{"compound": "trigonal Ge2Ga2Te5", "space_group": "P-3m1", "system": "+2% equibiaxial strain in (0001)", "method": "rev-vdW-DF2", "remark": "doubtful", "density of states within about 0.2 eV of the Fermi level [states/eV per atom]": 0.393, "energy relative to the unstrained cell [meV/atom]": 4.649}
{"compound": "trigonal TaWAl10 intermetallic", "space_group": "P312", "method": "rSCAN", "remark": "doubtful", "density of states within about 0.4 eV of the Fermi level [states/eV per atom]": 0.264}
{"compound": "RuCo2Si3", "space_group": "P4/mmm", "method": "PBEsol", "formation energy [eV/atom]": -0.6}
{"compound": "monoclinic potassium lithium manganese oxide (KLiMn3O6)", "space_group": "C2", "method": "PBEsol", "density [g/cm³]": 3.983, "mean distance to the nearest neighbour [Å]": 1.977, "lattice constant a [Å]": 5.370, "lattice constant b [Å]": 8.465, "lattice constant c [Å]": 5.887, "β of the conventional cell [°]": 107.1}
{"compound": "monoclinic Al8C3Si3", "space_group": "Cm", "system": "+2% equibiaxial strain in (001)", "method": "PBE", "remark": "doubtful", "energy relative to the unstrained cell [meV/atom]": 7.320}
{"compound": "orthorhombic InAlPAs", "space_group": "Pmm2", "method": "PBE", "shear modulus (Hill average) [GPa]": 34.73, "Young's modulus (Hill average) [GPa]": 88.17}
{"compound": "orthorhombic sodium thallium zinc fluoride (NaTlZn2F6)", "space_group": "Pmm2", "system": "P = 2.5 GPa", "method": "PBE", "volume [Å³/atom]": 14}
{"compound": "hexagonal SiC", "space_group": "P6_3/mmc", "system": "uniaxially strained by +2% along [11-20]", "method": "non-SCC DFTB (tight binding)", "volume [Å³/atom]": 12, "measured": "unstrained SiC (24-layer polytype, R3m): volume 10.37 Å³/atom (diffraction)"}
{"compound": "wurtzite GaN", "space_group": "P63mc", "system": "+1.5% biaxial strain in the (0001) plane", "method": "PBE0@PBE", "calculated smallest direct gap [eV]": 3.374, "measured": "unstrained GaN (P63mc): band gap 3.39 eV (bulk)"}
{"compound": "orthorhombic AsNbO4", "space_group": "Pnna", "method": "PBE", "calculated band gap [eV]": 2.5}
{"compound": "trigonal ordered Cd0.5Zn0.5S", "space_group": "P3m1", "system": "-3.6% uniaxial deformation along [0001], cell otherwise fixed", "method": "PBE", "energy relative to the unstrained cell [meV/atom]": 11.54, "uniaxial stress, positive in tension [GPa]": -4.334}
{"compound": "hexagonal tin oxide (SnO2)", "space_group": "P6_222", "method": "TPSS", "remark": "doubtful", "hole mass (harmonic mean over directions) [m_e]": 6.641}
{"compound": "Ti3NiSi4", "space_group": "Pm", "system": "+2% biaxial strain in the (001) plane", "method": "PW91", "density of states within about 0.2 eV of the Fermi level [states/eV per atom]": 0.496}
{"compound": "monoclinic ruthenium iron sulfide (RuFeS4)", "space_group": "P2/m", "system": "(010) in-plane biaxial strain of +1.5%, no out-of-plane cell relaxation", "method": "PBEsol", "energy relative to the unstrained cell [meV/atom]": 7.674, "mean in-plane stress, positive in tension [GPa]": 5.863}
{"compound": "Ga4S3Se3", "space_group": "P2/m", "method": "r²SCAN+D3(BJ)", "mean distance from the Ga site to its 6 nearest neighbours [Å]": 2.556}
{"compound": "cubic copper oxide (Cu2O)", "space_group": "Pn-3m", "system": "+1.2% equibiaxial strain in (111)", "method": "PBE", "volume [Å³/atom]": 13, "measured": "unstrained Cu2O (Pn-3m): volume 12.96 Å³/atom (diffraction)"}
{"compound": "ZnPTe3", "space_group": "R-3", "method": "rev-vdW-DF2", "mean electron effective mass [m_e]": 0.16}
{"compound": "InBP2", "space_group": "R3m", "system": "at 4.5 GPa", "method": "PBE+D3(BJ)", "density of states at the Fermi level [states/eV per atom]": 0.169, "mean Fermi velocity [10⁵ m/s]": 4.643}
{"compound": "orthorhombic CO2", "space_group": "Ima2", "method": "MACE-MPA-0 (machine-learned potential)", "formation energy [eV/atom]": -1.0}
{"compound": "hexagonal rubidium nickel chloride (RbNiCl3)", "space_group": "P6_3/mmc", "system": "(0001) in-plane biaxial strain of -2.25%, no out-of-plane cell relaxation", "method": "r²SCAN", "remark": "doubtful", "hole mass (harmonic mean over directions) [m_e]": 1.304}
{"compound": "trigonal Sn4S2Se3Te3", "space_group": "P3m1", "method": "r²SCAN+rVV10", "density of states within about 0.4 eV of the Fermi level [states/eV per atom]": 0.211}
{"compound": "tetragonal LaSbTe", "space_group": "P4/nmm", "method": "PBE", "volume [Å³/atom]": 31}
{"compound": "monoclinic iridium nickel silicide (IrNi3Si4)", "space_group": "Cc", "method": "r²SCAN", "lattice constant a [Å]": 6.526, "lattice constant b [Å]": 10.59, "lattice constant c [Å]": 6.678, "density [g/cm³]": 7.923, "mean distance to the nearest neighbour [Å]": 2.300, "β of the conventional cell [°]": 119.2}
{"compound": "rhombohedral KNbO3", "space_group": "R3m", "system": "+2% uniaxial strain along [0001]", "method": "PET-MAD-S 1.6 (machine-learned potential)", "energy relative to the unstrained cell [meV/atom]": 3.024, "uniaxial stress, positive in tension [GPa]": 3.633}
{"compound": "cubic strontium selenide (SrSe)", "space_group": "Fm-3m", "system": "with the lattice vectors of CaSe", "method": "r²SCAN", "mean distance to the nearest neighbour [Å]": 2.971, "mean distance from the Sr site to its 6 nearest neighbours [Å]": 2.971}
{"compound": "cubic PbSiO3", "space_group": "Pm-3m", "system": "+0.8% equibiaxial strain in (111)", "method": "GLLB-SC", "calculated smallest direct gap [eV]": 4.629}
{"compound": "trigonal ordered Mg0.25Zn0.75O", "space_group": "P3m1", "system": "uniaxially strained by +1.5% along [0001]", "method": "PBEsol", "mean transverse strain [%]": -0.477}
{"compound": "cubic Pt3Al", "system": "with the lattice vectors of Pt3Ni", "method": "PET-OMat-S (machine-learned potential)", "lowest optical phonon at the zone centre (negative if imaginary) [cm⁻¹]": 106.4}
{"compound": "tetragonal TiCo2Al intermetallic", "space_group": "P4/mmm", "system": "uniaxially strained by -1.5% along [001]", "method": "PBEsol", "lattice constant a [Å]": 4.080, "lattice constant c [Å]": 2.855, "density [g/cm³]": 6.734, "mean distance to the nearest neighbour [Å]": 2.490, "shortest distance from Ti to its first shell of neighbours [Å]": 2.490, "longest distance from Ti to its first shell of neighbours [Å]": 2.490}
{"compound": "hexagonal tantalum niobium nitride (Ta2NbN3)", "space_group": "P-62m", "system": "P = 2 GPa", "method": "PBEsol", "change in volume [%]": -0.604}
{"compound": "hexagonal V4CP2", "space_group": "P-62m", "method": "SCAN", "remark": "doubtful: it includes the strain energy of another functional's geometry", "formation energy [eV/atom]": -0.8}
{"compound": "tetragonal rubidium indium sulfide (RbInS2)", "space_group": "I-42d", "system": "P = 4.5 GPa", "method": "PBE", "hole mass (harmonic mean over directions) [m_e]": 0.598}